First-principles data

Within DFT (r2SCAN), tetragonal ZrVGe in I4/mmm is found to have a lattice parameter along the a axis of 3.735 angstrom and a unit-cell edge length c of 14.52 angstrom. Experimentally, it has a = 3.754, c = 14.488 Å (powder X-ray diffraction).